Calculated properties

In experiments on Hg4S6Si (Cc), the volume is 22.96 Å³/atom (diffraction).
Task: estimate the HSE06 result for Hg$_4$S$_6$Si (Cc, no. 9).
Answer: volume per atom 24.1 Å^3/atom

Task: estimate the r²SCAN result for the (001) facet of InLaS$_3$ (Pnma, no. 62).
Answer: valence band maximum below the vacuum level 6.49 eV

Task: estimate the r²SCAN result for Cu$_3$Sb$_4$Sc$_3$ (I-43d, no. 220).
Answer: magnetic moment per atom 0.00 μ_B/atom

In experiments on Pr2O3 (P-3m1), the band gap is 3.8 eV (hexagonal).
Q: What does HSE06 give for A-type Pr2O3 (P-3m1) (remark: 4f levels left out)?
A: The calculated band gap is 5.19 eV.

Q: What does DD-r2SCANH with spin-orbit coupling give for O$_2$Sr (I4/mmm, no. 139)?
A: The calculated band gap is 6.43 eV.

Task: estimate the r²SCAN result for the (11-20) surface of Ga3O3(PO4) (R3m).
Answer: surface energy per unit area 1.96 J/m^2

Q: What does r2SCAN+rVV10 give for AlMg$_4$ (Immm, no. 71)?
A: The formation enthalpy is 0.03 eV atom⁻¹.

Q: What does r2SCAN+rVV10 give for ordered Mg$_{0.4}$Cd$_{0.6}$Se (I-4m2, no. 119)?
A: The ρ is 4.73 g/cc, the decomposition energy ΔE$_d$ (compound minus competing phases) is 10 meV per atom and the cohesive energy is 3.12 eV atom⁻¹.

Task: estimate the HSE06 result for BeCdGe$_2$P$_4$ (I-42m, no. 121).
Answer: calculated min. direct gap 1.07 eV and ρ 4.11 g/cc

Task: estimate the a fit to the RPA's screening (on r2SCAN's bands) result for B15AsSe16 (Cm).
Answer: reciprocal screening length 1.28 Å⁻¹

Q: What does r2SCAN+rVV10 give for BiTi (P4/nmm, no. 129)?
A: The bulk modulus K is 43 GPa.

Task: estimate the r²SCAN result for the (001) surface of Pt5Se4 (P21/c).
Answer: surface energy per unit area 0.54 J/m^2

Task: estimate the r²SCAN result for the (121) facet of Al$_4$LaNi$_2$Zn (Immm, no. 71) (no spin).
Answer: surface energy per unit area 1.53 J/m^2

Q: What does derived from a search for surface states (r2SCAN+rVV10) give for stannite Cu$_2$GeS$_4$Zn (I-42m, no. 121)?
A: The semilocal E$_g$(surface)/E$_g$(bulk) is 100 %.

Task: estimate the the study of doping limits (r2SCAN, against HSE06's band edges) result for CuGaHg$_2$Te$_4$ (Pmn2$_1$, no. 31).
Answer: n-type dopability limit below the conduction-band minimum (CBM) 0.01 eV, lowest Fermi level attainable by p-type doping, referenced to the VBM -0.02 eV and doping limit (lesser of n-type and p-type) -0.02 eV

Q: What does r²SCAN give for GaIr$_2$Y$_2$ (C2/c, no. 15)?
A: The bulk modulus K is 121 GPa.

Task: estimate the HSE06 result for PrRhI (P-3m1) (remark: 4f levels left out).
Answer: calculated band gap 0.00 eV

Task: estimate the r²SCAN result for the (001) surface of Hf2CuSi2 (C2/m).
Answer: surface energy per unit area 1.95 J/m^2

Task: estimate the band alignment in G0W0 (on r2SCAN's bands) result for the (10-14) facet of C$_3$Ca$_2$MgO$_9$ (P-3c1, no. 165).
Answer: ionisation potential of the most stable crystal face from one-shot GW 8.73 eV and electron affinity χ of the lowest-energy surface from G_0W_0 -0.09 eV

Task: estimate the r²SCAN result for Sc6RuBi2 (P-62m).
Answer: modulus of elasticity in shear 39 GPa and modulus of elasticity in tension 101 GPa

Q: What does r²SCAN give for CuIn$_6$Rb (P4/mmm, no. 123)?
A: The modulus of elasticity in shear is 20 GPa and the modulus of elasticity in tension is 51 GPa.

Q: What does r²SCAN give for the (211) facet of AuGaZn (F-43m, no. 216) (remark: perhaps lowered by a distortion)?
A: The surface energy per unit area is 0.83 J/m^2.

Task: estimate the HSE06 result for Ba$_8$Ca$_7$MgMo$_8$O$_{48}$Sr$_8$ (F-43m, no. 216).
Answer: calculated band gap in the presence of spin-orbit coupling 3.40 eV

Q: What does r²SCAN give for beta-C$_2$O$_4$Zn?
A: The ρ is 3.50 g/cc, the decomposition energy ΔE$_d$ (compound minus competing phases) is 81 meV per atom and the cohesive energy is 5.34 eV atom⁻¹.

Q: What does r²SCAN give for defect chalcopyrite HgGa2Te4 (I-4)?
A: The r2SCAN high-frequency relative permittivity is 10.01.

Task: estimate the r²SCAN result for Ca$_2$O$_4$Ti (Fd-3m, no. 227).
Answer: magnetic moment per atom 0.00 μ_B/atom

Experimentally, MgSb2O6 (P42/mnm) has a formation enthalpy of -1733 kJ/mol (at 298 K, from the Gibbs energy and entropy).
Q: What does r²SCAN give for MgSb2O6 (Pbcn)?
A: The formation enthalpy is -1.85 eV atom⁻¹.

Q: What does r²SCAN give for the (10-1) surface of Nb48InSi15 (P1)?
A: The surface energy per unit area is 2.40 J/m^2.

In the lab, Ba2BiFeS5 (Pnma) shows a volume of 26.52 Å³/atom (293 K, diffraction).
Q: What does r2SCAN+rVV10 give for Ba$_2$BiFeS$_5$ (Pnma, no. 62)?
A: The volume per atom is 26.4 Å^3/atom.

Q: What does r²SCAN give for Pd9Si2 (Pnma)?
A: The energy of hydrogen adsorption with the regularized-restored SCAN (r²SCAN) functional is -0.55 eV.

Task: estimate the r2SCAN+rVV10 result for Ag$_2$S$_2$SnTe (Pna2$_1$, no. 33) (no spin).
Answer: calculated min. direct gap 0.75 eV

Task: estimate the r²SCAN result for Ca3Rh4Sn4 (I-43m).
Answer: volume per atom 23.1 Å^3/atom